Computed values

Q: What does PBEsol give for Ga3AlN4 (space group P-43m, No. 215) (+1.6% equibiaxial strain in (001))?
A: The average volume per atom is 11 Å^3/atom.

Task: estimate the PET-OMat-S (machine-learned potential) result for Nb2O5 (space group Pbam).
Answer: average volume per atom 18 Å^3/atom
In the lab, Nb2O5 (C2/c) shows a volume of 11.91 Å³/atom (diffraction).